Crystal	Symmetry	System	measured	Functional	Remark	Result
Ta2AuAl (100) surface	I4/mmm	3.9 Å thick layer	-	r2SCAN	-	density of states within about 0.2 eV of the Fermi level 0.953 states/eV per atom
CrIr2Rh (010) surface	Ama2	9.3 Å thick layer	-	LDA	-	density of states within about 0.2 eV of the Fermi level 1.270 states/eV per atom; spin polarisation near the Fermi level 33.55 %; largest spin moment on one atom 1.761 μB
Ba2SrPd	Immm	-	-	r2SCAN+SOC	-	density of states within about 0.2 eV of the Fermi level 0.625 states/eV per atom
VW (100) surface	Cmmm	10.7 Å thick layer	-	r2SCAN+D3(BJ)-ATM	-	density of states within about 0.2 eV of the Fermi level 0.858 states/eV per atom; spin polarisation near the Fermi level 27.11 %; largest spin moment on one atom 1.877 μB
Sc4Ga2O	I4/mmm	-	-	SOGGA	-	density of states within about 0.2 eV of the Fermi level 0.545 states/eV per atom
ZrVSb	I4/mmm	(100) surface, 8.0 Å film	-	r2SCAN+D3(BJ)-ATM	-	density of states within about 0.2 eV of the Fermi level 0.659 states/eV per atom
V4AgS8 (001) surface	I-4m2	4.8 Å thick layer	-	r2SCAN	-	density of states within about 0.2 eV of the Fermi level 0.577 states/eV per atom; spin polarisation near the Fermi level 100 %; largest spin moment on one atom 1.365 μB
FeRhCo2 (100) surface	I-4m2	7.2 Å thick layer	-	HSE06	-	density of states within about 0.2 eV of the Fermi level 0.319 states/eV per atom; spin polarisation near the Fermi level -39.35 %; largest spin moment on one atom 3.495 μB
HoCu2In (110) surface	Fm-3m	9.2 Å thick layer	-	PBEsol	-	density of states within about 0.2 eV of the Fermi level 1.392 states/eV per atom; spin polarisation near the Fermi level -58.09 %; largest spin moment on one atom 3.641 μB
La3AuZn2	-	(110) film, thickness t ≈ 8 Å	-	HSE12s+SOC	-	density of states within about 0.2 eV of the Fermi level 0.877 states/eV per atom
Ti4GeC2Bi (11-20) surface	P-6m2	4.7 Å thick layer	-	HSE06	-	density of states within about 0.2 eV of the Fermi level 0.260 states/eV per atom
Pt5Al	P-62m	-	-	PBEsol	-	density of states within about 0.2 eV of the Fermi level 0.949 states/eV per atom; shear modulus (Hill average) 60.46 GPa; Young's modulus (Hill average) 168.3 GPa; elastic constant C11 351.1 GPa; elastic constant C12 223.5 GPa; elastic constant C13 204.8 GPa
InGa4Al	C2/m	-	-	mBEEF	doubtful	density of states within about 0.2 eV of the Fermi level 0.387 states/eV per atom
CuGePSe (11-20) surface	R3m	13.4 Å thick layer	-	LDA	-	density of states within about 0.2 eV of the Fermi level 0.197 states/eV per atom
cubic CrN	-	-	ordered moment = 2.4 μB (for Cr, in the orthorhombic phase below the Néel point, by neutron diffraction)	PBEsol+SOC	not the ground state	density of states within about 0.2 eV of the Fermi level 1.189 states/eV per atom; largest spin moment on one atom 2.460 μB; largest orbital moment on one atom, in size 0.037 μB
RhPtGe (110) surface	F-43m	4.1 Å thick layer	-	PBEsol	-	density of states within about 0.2 eV of the Fermi level 1.133 states/eV per atom